Simulation summary

BaAl2HfO6 (P4/mmm, tetragonal), at 7.5 GPa by DFT (r2SCAN) -> computed minimum direct band gap 3.061 eV
ordered In0.5Al0.5ScO3 (R3, rhombohedral), biaxially strained by +1% in the (0001) plane by hybrid DFT (HSE06) -> computed minimum direct band gap 5.316 eV
rocksalt sodium bromide (Fm-3m, cubic), +1.5% biaxial strain parallel to (111), zero out-of-plane strain by hybrid DFT (HSE06) -> computed minimum direct band gap 5.069 eV; vs measured: unstrained NaBr (Fm-3m): band gap = 7.4 eV
B4 zinc monoxide by GW (G0W0 from PBE) -> computed minimum direct band gap 2.139 eV; vs measured: band gap = 3.4 eV (wurtzite, 300 K)
RbO4Cl (F-43m, cubic), biaxially strained by +1.2% in the (001) plane by DFT (PBE) -> computed minimum direct band gap 5.160 eV
ordered NaMg0.5Zn0.5As (P-4m2, tetragonal) by HSE06@PBE -> computed minimum direct band gap 1.314 eV
Sc2HgSe2Te2 (R3m, rhombohedral) by PBE+D3(BJ) (remark: doubtful: the gap is so narrow that the bands may be crossed or inverted) -> computed minimum direct band gap 0.759 eV
2H-tungsten(IV) selenide (P6_3/mmc, hexagonal) by DFT-LDA -> computed minimum direct band gap 1.556 eV; vs measured: smallest direct gap = 1.78 eV (2H, single crystal, 117 K, A exciton series limit, n = 2 to 5, thickness above 200 nm, exciton absorption series)
TlAlH4 (I4/mcm, tetragonal), biaxially strained by +4.5% in the (001) plane by hybrid DFT (HSE06) -> computed minimum direct band gap 1.002 eV
ordered Lu2CTe0.5Se0.5 (R3m, rhombohedral) by hybrid DFT (HSE06) -> computed minimum direct band gap 0.678 eV
ordered Sc0.8Al0.2N (Immm, orthorhombic), +4.5% biaxial strain parallel to (001), zero out-of-plane strain by DFT (PBEsol) -> computed minimum direct band gap 0.849 eV
AgHTa2O6 (R3, rhombohedral) by PBE0@PBE -> computed minimum direct band gap 5.052 eV
SiO2 (P6222) by DFT (r2SCAN) -> computed minimum direct band gap 6.403 eV; vs measured: SiO2 (P42/mnm): optical gap = 8.75 eV (single crystal, 290 K, optical absorption threshold)
SnPb2SeTe2 (P-3m1), +2.4% uniaxial strain along [11-20], other dimensions held by LDA (VWN) -> computed minimum direct band gap 0.360 eV
InSbSe2Te, sheet, on the lattice of BiSbSe2Te by DFT (PBEsol) -> computed minimum direct band gap 1.134 eV
vacancy-ordered double perovskite Cs2SnCl6 (Fm-3m) by hybrid DFT (HSE06) -> computed minimum direct band gap 3.978 eV; vs measured: optical gap = 4.66 eV (diffuse reflectance)
trisilicon tetranitride (Fd-3m, cubic), at the lattice parameters of Ge3N4 by B3LYP -> computed minimum direct band gap 4.536 eV; vs measured: unstrained Si3N4 (γ, spinel, Fd-3m): band gap = 5.05 eV (direct)
Na5LiS6 (Amm2), +0.8% biaxial strain in the (010) plane by HSE06@PBE -> computed minimum direct band gap 2.747 eV
B4 magnesium monoxide, biaxially strained by -1% in the (10-10) plane by DFT-LDA -> computed minimum direct band gap 3.324 eV; vs measured: unstrained MgO (Fm-3m): band gap = 7.67 eV (ground-state structure, not zinc-blende)
Ba2TiSnO6 (P4/mmm), at 16 GPa by HSE03 -> computed minimum direct band gap 4.388 eV
hexagonal La2O3 (P-3m1) by HSEsol -> computed minimum direct band gap 5.408 eV; vs measured: La2O3 (C-form, Ia-3): optical gap = 5.6 eV (film, onset of strong absorption, UV absorption edge)
ordered Ba0.5Sr0.5TiO3 (Amm2, orthorhombic), at the lattice parameters of BaSrHf2O6 by hybrid DFT (HSE06) -> computed minimum direct band gap 4.222 eV; vs measured: Ba0.5Sr0.5TiO3 (alloy, Pm-3m): smallest direct gap = 3.96 eV (film, optical transmittance)
SnGeSi2O8 (Imm2) by HSE06@PBE -> computed minimum direct band gap 4.524 eV
GaScN2 (P-4m2) by GW (G0W0 from PBEsol) -> computed minimum direct band gap 3.764 eV
ordered InP0.5As0.25Sb0.25 (P-4m2, tetragonal), biaxially strained by +1.5% in the (001) plane by hybrid DFT (HSE06) -> computed minimum direct band gap 0.411 eV
Sr2SnTiO6 (P4/mmm, tetragonal) by rSCAN -> computed minimum direct band gap 2.789 eV
W2S3Se (Cm) by GFN1-xTB (tight binding) -> computed minimum direct band gap 1.980 eV
HfO2 (P42/nmc), at 5 GPa by GW (G0W0 from PBE) -> computed minimum direct band gap 6.395 eV; vs measured: HfO2 (phase not stated) at ambient pressure: smallest direct gap = 5.9 eV
ordered Ba0.5Ca0.5FCl (R-3m, rhombohedral), at 4 GPa by DFT (PBE) -> computed minimum direct band gap 3.198 eV
indium(II) telluride (R3m, rhombohedral) by HSE06@PBE -> computed minimum direct band gap 0.656 eV; vs measured: InTe (I4/mcm): band gap = 0.22 eV (polycrystal, optical absorption)
PbSrHfSnO6 (P4/mmm, tetragonal) by mBJ -> computed minimum direct band gap 4.103 eV
barium aluminum niobate (Fm-3m, cubic) by GW (G0W0 from PBE) -> computed minimum direct band gap 4.582 eV